Computed values

At the DFT (PBE) level, $\mathrm{Zn_{Al}}$ in Zr$_4$CdAlC$_2$ (space group #187) (-0.75% biaxial strain in the (0001) plane, 1/4 doping) shows a cell length a of 3.296 angstrom, a lattice parameter c of 15.06 angstrom, an average distance from the dopant site to its 12 nearest neighbors of 3.170 angstrom and a volume change per atom of -0.111 %.
At the DFT (PBE) level, KTlI$_2$ (space group #123) shows a cell length a of 4.317 angstrom and a lattice parameter c of 8.605 angstrom.
At the DFT (PBE) level, a film with its surfaces parallel to the (110) planes of WGeSi (thickness: approx. 12 Å) shows a cell length a of 4.645 angstrom, a lattice parameter b of 8.075 angstrom, a nearest-neighbor distance averaged over all atoms of 2.568 angstrom and an out-of-plane distance between the outermost atoms of 9.716 angstrom.
According to DFT (PBEsol), Sn$_2$STe (space group #166) has a cell length a of 4.256 angstrom, a lattice parameter c of 20.61 angstrom, a mass per unit volume of 6.117 g/cm3, a nearest-neighbor distance averaged over all atoms of 2.947 angstrom and a minimum nearest-neighbour distance of 2.892 angstrom.
At the DFT (PBEsol) level, Mg$_2$Zn$_3$O$_5$ (space group #44) shows a cell length a of 3.244 angstrom, a lattice parameter b of 16.18 angstrom and a lattice parameter c of 4.516 angstrom.
As measured, NaCrS2 (caswellsilverite, R-3m) has a density of 3.3 g/cm³ (calculated from cell, X-ray). According to DFT (PBEsol), NaCrS$_2$ (sodium chromium disulfide) (space group #164) has a cell length a of 3.521 angstrom, a lattice parameter c of 6.518 angstrom, a mass per unit volume of 3.301 g/cm3, a nearest-neighbor distance averaged over all atoms of 2.510 angstrom and a minimum nearest-neighbour distance of 2.400 angstrom.
At the r2SCAN meta-GGA level, Ti$_5$SiN$_8$ (space group #82) shows a cell length a of 7.008 angstrom and a lattice parameter c of 6.930 angstrom.
At the DFT (PBE) level, In$_5$P$_3$As$_2$ (space group #44) shows a cell length a of 4.269 angstrom, a lattice parameter b of 21.36 angstrom and a lattice parameter c of 6.030 angstrom.
According to DFT (PBEsol), Pt2GeSi (space group Pmma) has a cell length a of 4.898 angstrom, a lattice parameter b of 4.902 angstrom and a lattice parameter c of 5.008 angstrom.
According to r2SCAN+D3(BJ), $\mathrm{Sb_{Mo}}$ in WMoS$_4$ (space group #187) (1-in-4 replacement) has a cell length a of 3.240 angstrom, an average distance from the dopant site to its 6 nearest neighbors of 2.517 angstrom and a volume change per atom of 3.450 %.
According to DFT (PBEsol), $\mathrm{Hg_{Ga}}$ in InGaZnO$_4$ (IGZO) (space group #160) (1-in-4 replacement) has a cell length a of 3.373 angstrom, an average distance from the dopant site to its 5 nearest neighbors of 2.141 angstrom and a volume change per atom of 3.442 %.
At the DFT (PBEsol) level, Co$_4$GeSi$_3$ (space group #146) shows a cell length a of 6.256 angstrom and a lattice parameter c of 7.712 angstrom.
At the DFT (PBE) level, $\mathrm{Te_{Sb}}$ in Al$_5$As$_3$Sb$_2$ (space group #5) (1-in-6 replacement) shows a cell length a of 13.23 angstrom, a lattice parameter b of 5.940 angstrom, a lattice parameter c of 9.365 angstrom, an average distance from the dopant site to its 4 nearest neighbors of 2.762 angstrom and a volume change per atom of 0.268 %.
At the DFT (PBE) level, Ga$_3$AlAsP$_2$Sb (space group #8) shows a cell length a of 7.018 angstrom, a lattice parameter b of 4.061 angstrom, a lattice parameter c of 13.52 angstrom, a mass per unit volume of 4.331 g/cm3, a nearest-neighbor distance averaged over all atoms of 2.439 angstrom and a mean interatomic distance between arsenic and its 4 nearest neighbouring atoms of 2.489 angstrom.
According to DFT (PBEsol), GeSiO$_4$ (space group #65) has a cell length a of 6.062 angstrom, a lattice parameter b of 6.129 angstrom, a lattice parameter c of 2.785 angstrom, a mass per unit volume of 5.286 g/cm3, a nearest-neighbor distance averaged over all atoms of 1.809 angstrom and a minimum nearest-neighbour distance of 1.799 angstrom.
At the DFT (PBE) level, Si$_2$GeSn (space group #115) (at a (001) biaxial strain of +0.75%) shows a cell length a of 4.156 angstrom and a lattice parameter c of 5.821 angstrom.
According to DFT (PBE), SnSi$_7$ (space group #160) has a cell length a of 3.965 angstrom and a lattice parameter c of 39.03 angstrom.
According to DFT (PBE), Al$_2$SeS (space group #31) has a cell length a of 3.750 angstrom, a lattice parameter b of 5.807 angstrom, a lattice parameter c of 9.372 angstrom, a mass per unit volume of 2.685 g/cm3, a nearest-neighbor distance averaged over all atoms of 2.357 angstrom and a minimum nearest-neighbour distance of 2.328 angstrom.
According to DFT (PBE), $\mathrm{Sn_{Si}}$ (site 4 of 4) in Hf$_2$TiMoSi$_4$ (space group #6) (1-in-16 replacement) has a cell length a of 5.119 angstrom, a lattice parameter b of 3.794 angstrom, a lattice parameter c of 6.697 angstrom, an average distance from the dopant site to its 9 nearest neighbors of 2.771 angstrom and a volume change per atom of 2.374 %.
According to DFT (PBEsol), $\mathrm{H_{O}}$ in Cs$_2$O (cesium oxide) (space group #58) (1-in-8 replacement) has a cell length a of 7.091 angstrom, a lattice parameter b of 6.994 angstrom, a lattice parameter c of 4.213 angstrom, an average distance from the dopant site to its 4 nearest neighbors of 2.949 angstrom and a volume change per atom of 10.33 %.
At the DFT (PBEsol) level, Al$_4$PAs$_3$ (space group #38) shows a cell length a of 3.978 angstrom, a lattice parameter b of 7.952 angstrom and a lattice parameter c of 11.24 angstrom.
According to DFT (PBEsol), $\mathrm{Hf_{Re}}$ in TaRe$_2$ (space group #139) (1-in-18 replacement) has a cell length a of 3.155 angstrom, a lattice parameter c of 9.460 angstrom, an average distance from the dopant site to its 8 nearest neighbors of 2.772 angstrom and a volume change per atom of 1.015 %.
According to DFT (PBEsol), $\mathrm{B_{C}}$ (site 1 of 2) in SiCO$_4$ (space group #1) (1-in-4 replacement) has a cell length a of 4.452 angstrom, a lattice parameter b of 6.219 angstrom, a lattice parameter c of 6.230 angstrom, an average distance from the dopant site to its 4 nearest neighbors of 1.459 angstrom and a volume change per atom of 2.749 %.
According to r2SCAN meta-GGA, Bi substituting for Te (site 1 of 4) in Cd5STe4 (space group Cm) (1 in 12) has a cell length a of 7.850 angstrom, a lattice parameter b of 4.537 angstrom, a lattice parameter c of 18.89 angstrom, an average distance from the dopant site to its 4 nearest neighbors of 2.844 angstrom and a volume change per atom of 0.443 %.
According to r2SCAN meta-GGA, AlGa$_3$N$_4$ (space group #1) has a cell length a of 3.167 angstrom, a lattice parameter b of 5.483 angstrom, a lattice parameter c of 6.042 angstrom, a mass per unit volume of 5.429 g/cm3, a nearest-neighbor distance averaged over all atoms of 1.919 angstrom and a mean interatomic distance between aluminum and its 4 nearest neighbouring atoms of 1.900 angstrom.
At the DFT (PBEsol) level, $\mathrm{Te_{As}}$ in Mg$_2$AsH (space group #123) (1-in-8 replacement) shows a cell length a of 4.229 angstrom, a lattice parameter c of 3.697 angstrom, an average distance from the dopant site to its 8 nearest neighbors of 2.946 angstrom and a volume change per atom of 2.800 %.
Measurements on Ni2TlS2 (I4/mmm) find a = 3.792 Å (X-ray diffraction). At the r2SCAN meta-GGA level, Ni$_2$TlS$_2$ (space group #139) shows a cell length a of 3.769 angstrom, a lattice parameter c of 12.80 angstrom, a mass per unit volume of 7.045 g/cm3, a nearest-neighbor distance averaged over all atoms of 2.450 angstrom and a minimum nearest-neighbour distance of 2.228 angstrom.
At the DFT (PBEsol) level, LiAgCl2 (space group R-3m) shows a cell length a of 3.721 angstrom, a lattice parameter c of 18.46 angstrom, a mass per unit volume of 4.179 g/cm3, a nearest-neighbor distance averaged over all atoms of 2.608 angstrom and a minimum nearest-neighbour distance of 2.571 angstrom.
At the DFT (PBEsol) level, Hf2SiGe (space group Pmmm) shows a cell length a of 3.883 angstrom, a lattice parameter b of 3.775 angstrom, a lattice parameter c of 4.816 angstrom, a mass per unit volume of 10.77 g/cm3, a nearest-neighbor distance averaged over all atoms of 2.708 angstrom and a mean interatomic distance between hafnium and its 12 nearest neighbouring atoms of 2.954 angstrom.
According to DFT (PBE), TaWCO (space group #156) has a cell length a of 3.031 angstrom, a lattice parameter c of 6.477 angstrom, a mass per unit volume of 12.66 g/cm3, a nearest-neighbor distance averaged over all atoms of 2.049 angstrom and a minimum nearest-neighbour distance of 2.030 angstrom.
At the DFT (PBEsol) level, VGe2Sb (space group R3m) shows a cell length a of 3.633 angstrom, a lattice parameter c of 20.09 angstrom, a mass per unit volume of 6.895 g/cm3, a nearest-neighbor distance averaged over all atoms of 2.571 angstrom and a minimum nearest-neighbour distance of 2.519 angstrom.
Experiment gives SnS2 (P63mc) a = 3.65, c = 11.8 Å (berndtite-4H). Experiment gives SnS2 (P-3m1) a density of 4.6 g/cm³. At the PBE+D3(BJ) level, 4H-SnS2 (space group P63mc) shows a cell length a of 3.666 angstrom, a lattice parameter c of 11.64 angstrom, a mass per unit volume of 4.481 g/cm3, a nearest-neighbor distance averaged over all atoms of 2.582 angstrom and an average interlayer spacing of 5.821 angstrom.